Calculated properties

Within hybrid DFT (HSE06), the (1 0 0) facet of AuS₂Sb (P-1) (10.7 Å film) is found to have a computed bandgap of 2.17 eV.

Cu₅Zr₃ (P4/mmm) was studied in DFT (PBEsol), where its average DOS within approximately ±0.4 eV of the Fermi level equals 0.650 states/eV per atom.

Within DFT (LDA), Ge at the C position (Ge_C) in C₂InSiTi₄ (P-6m2) (1 in 8) is found to have an average DOS within approximately ±0.4 eV of the Fermi level of 0.436 states/eV per atom.

Within DFT (r2SCAN), the neutral O interstitial (Oᵢ) in CoCs₂Pd₂S₄ (Fmmm) (36-atom cell) is found to have a largest atomic shift in the host crystal of 0.279 Å.

Within N12, a neutral Mg antisite on the Cu site (Mg_Cu) in haydeeite (Cl₂Cu₃H₆MgO₆) (36-atom cell, from the pure elements) (remark: doubtful: it includes the strain energy of another functional's geometry) is found to have an E_f of -4.48 eV.

Within HSEsol, the (0 1 0) facet of CuGa₃In (P2₁/m) (7.8 Å film) is found to have a computed bandgap of 0.00 eV.

BeSe (P-3m1) was studied in DFT (LDA), where its electron effective mass m* equals 0.48 m_e.

Within DFT (PBEsol), the (1 0 0) facet of GeO₄Ti (I-4m2) (3.7 Å film) is found to have a surface formation energy of 0.66 J/m^2.

P at the S position (P_S) (site 3 of 5) in S₅SeSn₄Te₂ (Pm) (1 in 10) was studied in rev-vdW-DF2, where its average DOS within approximately ±0.4 eV of the Fermi level equals 0.232 states/eV per atom.

MoReS₃Te (Pmn2₁) was studied in rVV10, where its lowest Γ-point phonon frequency excluding acoustic modes (imaginary reported as negative) equals 22.52 1/cm.

A neutral vacant La site (Va_La) in LaPd₂Sc (P4/mmm) (32-atom cell) was studied in DFT (PBEsol), where its average DOS within approximately ±0.4 eV of the Fermi level equals 0.748 states/eV per atom.

A neutral Sn vacancy (5-fold site) in Au6InSn3 (Cmc21) (40-atom cell, from the pure elements) was studied in hybrid DFT (HSE06) (remark: doubtful: it includes the strain energy of another functional's geometry), where its E_f equals 0.63 eV.

The (0 1 0) facet of Cd₃MgTe₄ (Cm) (11.5 Å film) was studied in DFT (PBEsol), where its CBM depth below vacuum equals 3.76 eV.

Within MGGAC, the (110) surface of Bi2Pd (Fm-3m) (9.5 Å film) is found to have a work function Φ of 4.30 eV.

The (1 1 0) facet of HfMnRhTi (P4mm) (4.4 Å film) was studied in PBEsol+DMFT, where its largest screened d-shell local moment in the paramagnetic phase equals 1.974 μ_B, its max. d-shell μ_inst equals 2.716 μ_B and its quasiparticle mass enhancement factor m*/m_b equals 2.784.

Within DFT (PBEsol), Co2Si (Pnma) is found to have an average DOS within approximately ±0.4 eV of the Fermi level of 0.993 states/eV per atom, an electron spin polarization in an energy window around E_F of -3.98 % and a highest spin moment of any atom of 0.301 μ_B.

Co at the Os position (Co_Os) in H₆Li₄Os (R-3c) (1 in 4) was studied in DFT (PBEsol), where its substitution energy E_sub equals 0.85 eV.

Within SevenNet-0 (machine-learned potential), Co₇Ni₂Pd (P3m1) is found to have an elastic stiffness coefficient c44 of 55.02 GPa and a Voigt-Reuss-Hill Poisson ratio ν_VRH of 0.334.

Within MVS, Rh₃Te₈ (R-3) is found to have an average DOS within approximately ±0.4 eV of the Fermi level of 0.312 states/eV per atom.

Within hybrid DFT (HSE06), Mg at the Au position (Mg_Au) in AuKSe (Cmcm) (1 in 8) (remark: doubtful: a missing or small moment may come from starting with too little spin, or none) is found to have a computed width of the largest electronic gap close to E_F of 1.225 eV and a computed energy of the lowest unoccupied state relative to the highest occupied state of 0.000 eV.

Within DFT (PBEsol), CsI₆NbRb (F-43m) is found to have an average DOS within approximately ±0.4 eV of the Fermi level of 0.715 states/eV per atom.

A neutral vacant Cs site (Va_Cs) in CsCuSe₄ (P2₁2₁2₁) (48-atom cell, from the pure elements) was studied in MS1 (remark: doubtful: it includes the strain energy of another functional's geometry), where its E_f equals 2.97 eV.

Within TM, N₄UW (P4/mmm) is found to have a volume per atom of 10.9 Å³/atom.

Pt at the Ir position (Pt_Ir) in GeIrTa (F-43m) (1 in 8) was studied in DFT (PBEsol), where its computed width of the largest electronic gap close to E_F equals 0.898 eV and its computed energy of the lowest unoccupied state relative to the highest occupied state equals 0.000 eV. Measurements on undoped GeIrTa (cubic half-Heusler (LiAlSi-type), F-43m) find a band gap of 1.64 eV (ceramic, 300 K, UV-vis diffuse reflectance).